{"compound": "monoclinic Na2SnC4O8", "space_group": "C2/c", "method": "the study of doping limits (r2SCAN, against HSE06's band edges)", "n-type pinning energy below the CBM [eV]": 2.06}
{"compound": "tetragonal MnZn7Cd16Mg8Se32", "space_group": "I-4", "method": "r2SCAN+rVV10", "shear modulus of elasticity [GPa]": 18, "Young's modulus [GPa]": 48}
{"compound": "tetragonal AlCu3Pt4", "space_group": "I4/mmm", "method": "r2SCAN", "magnetic moment per atom [μB per atom]": 0.00}
{"compound": "L12 InAg3", "method": "r2SCAN", "E_f [eV per atom]": -0.04}
{"compound": "tetragonal ordered Hg0.75Cd0.25S(001) slab", "space_group": "I-42m", "method": "band alignment in G0W0 (on r2SCAN's bands)", "G₀W₀ ionisation potential (IP) [eV]": 6.28, "electron affinity χ of the lowest-energy surface from G_0W_0 [eV]": 5.65}
{"compound": "Sc3PdAl3Ge2", "space_group": "P-62m", "method": "r2SCAN+rVV10", "mean atomic volume [A^3/atom]": 17.3}
{"compound": "ZnTi3C2 MAX phase", "method": "r2SCAN", "surface formation energy of the most favourable termination of the easiest face at the C-rich extreme [J/m²]": 1.39, "work function Φ for the most stable facet and termination at the C-rich limit [eV]": 4.10}
{"compound": "Mo5B3", "space_group": "I4/mcm", "system": "(213) surface", "method": "the study of adsorption in HSE06 (starting from r2SCAN's structures)", "hydrogen adsorption energy calculated with the HSE06 hybrid functional [eV]": -1.174}
{"compound": "InZr2N MAX phase", "system": "neutral N monovacancy, N-rich", "method": "PBEsol", "E_form [eV]": 4.78}
{"compound": "hexagonal In2SrP2(21-30) slab", "space_group": "P63/mmc", "method": "r2SCAN", "γ_surf [J/m²]": 0.80}
{"compound": "tetragonal Al4CoAm2Ge2", "space_group": "I4/mmm", "method": "r2SCAN", "D_calc [g/cm³]": 7.77, "ΔE vs. competing phases [meV atom⁻¹]": -34, "atomisation energy per atom [eV per atom]": 4.06, "DOS(EF) [per eV per atom]": 0.52}
{"compound": "trigonal Na2Al2O7B2", "space_group": "P-31c", "measured": "volume 11.78 Å³/atom (diffraction)", "method": "r2SCAN", "mean atomic volume [A^3/atom]": 11.8}
{"compound": "orthorhombic MnCoO4", "space_group": "Pmc21", "system": "scheme: MBD-FI, parts: layers", "method": "HSE06 without dispersion (on r2SCAN+U+rVV10's structures)", "HSE06 interlayer binding energy without van der Waals correction [meV/Å^2]": -6.1}
{"compound": "rhombohedral Re3VSc2", "space_group": "R-3m", "method": "r2SCAN", "E_f [eV per atom]": -0.35}
{"compound": "tetragonal rubidium monouranate", "space_group": "I4/mmm", "method": "r2SCAN+rVV10", "magnetic moment per atom [μB per atom]": 0.00}
{"compound": "Ag2HgSiTe2Se2", "space_group": "C2", "method": "r2SCAN+rVV10", "mean atomic volume [A^3/atom]": 27.6}
{"compound": "PbSb2O6-type calcium metaantimonate", "space_group": "P-31m", "method": "r2SCAN", "D_calc [g/cm³]": 5.23, "ΔE vs. competing phases [meV atom⁻¹]": -79, "atomisation energy per atom [eV per atom]": 4.73}
{"compound": "monoclinic Ba2GeSe4", "space_group": "P21/m", "method": "HSE06", "calculated smallest valence-to-conduction band separation at the same k-point [eV]": 2.35}
{"compound": "Ni6InTe2", "space_group": "I4mm", "system": "(001) surface", "method": "r2SCAN", "remark": "on the NiTe side of (001), next to Ni", "ΔE‡_diss(H2*, r²SCAN) [eV]": 1.72, "energy barrier for dissociating gaseous H2 on the surface (r²SCAN) [eV]": 1.594, "r2SCAN dissociative adsorption energy of H2 (adjacent fragments) [eV]": 0.26, "DFT-r2SCAN transition-state energy for bond cleavage in H2 [eV]": 1.59}
{"compound": "Zn2Ta2O7", "space_group": "C2/m", "system": "(021) surface", "method": "r2SCAN+rVV10", "remark": "about 1.5 eV less on a face of like energy; the crystal distorts in a learned potential", "semi-local DFT electron affinity (EA) [eV]": 4.58, "semilocal ionisation potential IP = E_vac − EV [eV]": 8.48}
{"compound": "cubic IrMnHf2", "space_group": "Fm-3m", "method": "PBEsol", "shear modulus of elasticity [GPa]": 94, "Young's modulus [GPa]": 245}
{"compound": "NaSi", "space_group": "C2/c", "system": "(201) surface", "method": "r2SCAN", "remark": "perhaps lowered by a distortion", "γ_surf [J/m²]": 0.33}
{"compound": "tetragonal Cu2Ni5V", "space_group": "I4/mmm", "method": "r2SCAN", "mean atomic volume [A^3/atom]": 10.9}
{"compound": "LiGe2N3", "space_group": "Imm2", "method": "HSE06", "magnetic moment per atom [μB per atom]": 0.00}
{"compound": "monoclinic Bi16Cs20N", "space_group": "Pm", "system": "no spin", "method": "r2SCAN+rVV10", "E_f [eV per atom]": -0.48}
{"compound": "monoclinic Ca3ZnNi4S8O32(100) slab", "space_group": "C2/m", "method": "r2SCAN+U", "γ_surf [J/m²]": 0.55}
{"compound": "GdCu3Al2", "space_group": "Cmmm", "method": "r2SCAN", "E_f [eV per atom]": -0.42}
{"compound": "monoclinic SnRh2Ba2(20-1) slab", "space_group": "C2/c", "method": "r2SCAN", "E_vac − EF [eV]": 2.63}
{"compound": "zinc monoxide(10-10) slab", "method": "r2SCAN", "r2SCAN E_ads(H2, molecular) [eV]": -0.14}
{"compound": "cubic Be4TeO7", "space_group": "F-43m", "measured": "density 4.2 g/cm³ (cubic, powder, measured density)", "method": "HSE06", "calculated smallest valence-to-conduction band separation at the same k-point [eV]": 3.67, "bandgap calculated with spin–orbit coupling (SOC) [eV]": 3.68, "D_calc [g/cm³]": 4.23, "ΔE vs. competing phases [meV atom⁻¹]": -71}
{"compound": "GdFeO3-type VYO3(121) slab", "method": "r2SCAN", "ΔE_H* (anion site) [eV]": 0.01}
{"compound": "Cd3TeS2", "space_group": "Fdd2", "method": "HSE06", "calculated smallest valence-to-conduction band separation at the same k-point [eV]": 1.63, "bandgap calculated with spin–orbit coupling (SOC) [eV]": 1.52, "D_calc [g/cm³]": 5.15, "ΔE vs. competing phases [meV atom⁻¹]": 27}